DFT results

Task: estimate the vdW-DF2 result for CrCo3 in #221.
Answer: average volume per atom 11.2 Å³ per atom

Task: estimate the r2SCAN meta-GGA result for CdHg4Se2Te3 in #8.
Answer: average volume per atom 33.1 Å³ per atom

Q: What does PET-OMat-S (machine-learned potential) give for MgYCu2 in #225?
A: The average volume per atom is 18.3 Å³ per atom.

Q: What does GGA-PBEsol give for CeNi2Si2 in I4/mmm?
A: The average volume per atom is 15.0 Å³ per atom.
When it is measured, the volume is 15.49 Å³/atom (diffraction).

Q: What does GGA-PBEsol give for MgCd3SeTe3 in P3m1?
A: The average volume per atom is 32.4 Å³ per atom.

Task: estimate the r2SCAN meta-GGA result for WMoSiGe3 in #8.
Answer: average volume per atom 14.6 Å³ per atom

Q: What does HSE06 hybrid DFT give for ZnIn2Se3S in #8?
A: The average volume per atom is 26.8 Å³ per atom.

Task: estimate the PET-MAD-S 1.6 (machine-learned potential) result for InGaAlB2Sb5 in #8.
Answer: average volume per atom 25.2 Å³ per atom

Q: What does EAM (force field) give for Cu5Al in #189?
A: The average volume per atom is 11.7 Å³ per atom.

Task: estimate the GGA-PBEsol result for PbCGe2Si6 in Cm.
Answer: average volume per atom 19.5 Å³ per atom

Q: What does HISS give for Y5Sc3C2N2S4 in Cm?
A: The average volume per atom is 16.8 Å³ per atom.

Q: What does GGA-PBEsol give for La2Ni4AsPN2 in Amm2?
A: The average volume per atom is 13.8 Å³ per atom.

Task: estimate the r2SCAN meta-GGA result for CdSn4Se5 in I4/mmm.
Answer: average volume per atom 26.8 Å³ per atom

Task: estimate the r2SCAN meta-GGA result for SrGaAlS4 in P4/nbm.
Answer: average volume per atom 23.8 Å³ per atom

Task: estimate the r2SCAN meta-GGA result for NiSnO3 in #148.
Answer: average volume per atom 11.1 Å³ per atom

Task: estimate the SevenNet-l3i5 (machine-learned potential) result for Co2AgAl3 in P4/mmm.
Answer: average volume per atom 13.3 Å³ per atom